Simulation summary

ReCu2Zn (space group #123) by PBEsol -> C33 220.2 GPa, C44 108.9 GPa, highest zone-center phonon frequency of the computed cell 233.6 cm^-1, polycrystalline Poisson's ratio ν (Hill average) 0.364, isotropic aggregate V_P 4.707 km s⁻¹, polycrystalline shear wave velocity 2.174 km s⁻¹
NbW4 (space group #87) by r2SCAN -> C33 499.1 GPa, C44 119.2 GPa, polycrystalline Poisson's ratio ν (Hill average) 0.299, isotropic aggregate V_P 5.239 km s⁻¹, polycrystalline shear wave velocity 2.806 km s⁻¹, elastic Debye temperature θ_D 368.3 K
Ti2SiGeO8 (space group #119), on the lattice of Hf2SiGeO8 by PBEsol -> C33 362.2 GPa, C44 38.92 GPa, polycrystalline Poisson's ratio ν (Hill average) 0.305, isotropic aggregate V_P 7.074 km s⁻¹, polycrystalline shear wave velocity 3.747 km s⁻¹, elastic Debye temperature θ_D 558.9 K
ScNi2TaO6 (space group #146) by HSE06 -> C33 289.3 GPa, C44 91.38 GPa, largest atomic spin magnetic moment 1.722 Bohr magnetons, polycrystalline Poisson's ratio ν (Hill average) 0.304, isotropic aggregate V_P 6.747 km s⁻¹, polycrystalline shear wave velocity 3.583 km s⁻¹
Ta3Ni2 (space group I4/mmm) by PBEsol -> C33 293.2 GPa, C44 102.1 GPa, polycrystalline Poisson's ratio ν (Hill average) 0.370
InGa2Al3As6 (space group #156), on the lattice of InGa2Al3P6 by r2SCAN -> C33 210.1 GPa, C44 30.52 GPa, polycrystalline Poisson's ratio ν (Hill average) 0.339, isotropic aggregate V_P 5.699 km s⁻¹, polycrystalline shear wave velocity 2.812 km s⁻¹, elastic Debye temperature θ_D 339.4 K
Na4WO5 (space group #79) by r2SCAN -> C33 54.19 GPa, C44 44.23 GPa, polycrystalline Poisson's ratio ν (Hill average) 0.231, isotropic aggregate V_P 4.445 km s⁻¹, polycrystalline shear wave velocity 2.628 km s⁻¹, elastic Debye temperature θ_D 374.3 K
Ti2In3 (space group P4/m) by HSE06 -> C33 147.5 GPa, C44 69.58 GPa, polycrystalline Poisson's ratio ν (Hill average) 0.265, isotropic aggregate V_P 4.784 km s⁻¹, polycrystalline shear wave velocity 2.704 km s⁻¹, elastic Debye temperature θ_D 331.7 K
Ti2Fe2Co2AlGa (space group #115) by PBEsol -> C33 377.4 GPa, C44 133.1 GPa, polycrystalline Poisson's ratio ν (Hill average) 0.245, isotropic aggregate V_P 7.186 km s⁻¹, polycrystalline shear wave velocity 4.176 km s⁻¹, elastic Debye temperature θ_D 606.3 K
SrAgAs (space group #187) by HSE06 -> C33 85.20 GPa, C44 19.14 GPa, polycrystalline Poisson's ratio ν (Hill average) 0.263, isotropic aggregate V_P 3.952 km s⁻¹, polycrystalline shear wave velocity 2.242 km s⁻¹, elastic Debye temperature θ_D 252.1 K [measured: SrAgAs (P63/mmc): Debye temperature 220 K (single crystal, calorimetric, low-temperature Cp/T fit with T^3 and T^5 terms)]
Pd4NiAgIn6 (space group I4/mmm) by PBEsol -> C33 143.8 GPa, C44 47.43 GPa, polycrystalline Poisson's ratio ν (Hill average) 0.391, isotropic aggregate V_P 3.961 km s⁻¹, polycrystalline shear wave velocity 1.675 km s⁻¹, elastic Debye temperature θ_D 218.7 K
MgPd6Ga (space group #123) by r2SCAN -> C33 181.6 GPa, C44 68.14 GPa, polycrystalline Poisson's ratio ν (Hill average) 0.396
Pd8Cu (space group #139) by r2SCAN -> C33 217.3 GPa, C44 76.67 GPa, polycrystalline Poisson's ratio ν (Hill average) 0.372, isotropic aggregate V_P 4.651 km s⁻¹, polycrystalline shear wave velocity 2.098 km s⁻¹, elastic Debye temperature θ_D 288.4 K
Ca2Ni3CuSnSi (space group P3m1), on the lattice of Ca2Ni3CuSiGe by PBEsol -> C33 102.3 GPa, C44 25.05 GPa, polycrystalline Poisson's ratio ν (Hill average) 0.296, isotropic aggregate V_P 4.993 km s⁻¹, polycrystalline shear wave velocity 2.688 km s⁻¹, elastic Debye temperature θ_D 347.3 K
Pd2BiTe3 (space group #164) by r2SCAN -> C33 63.61 GPa, C44 29.45 GPa, polycrystalline Poisson's ratio ν (Hill average) 0.332, isotropic aggregate V_P 3.072 km s⁻¹, polycrystalline shear wave velocity 1.540 km s⁻¹, elastic Debye temperature θ_D 174.2 K
V3Rh2Pt (space group #123) by r2SCAN -> C33 419.5 GPa, C44 136.4 GPa, polycrystalline Poisson's ratio ν (Hill average) 0.304, isotropic aggregate V_P 6.037 km s⁻¹, polycrystalline shear wave velocity 3.204 km s⁻¹, elastic Debye temperature θ_D 446.6 K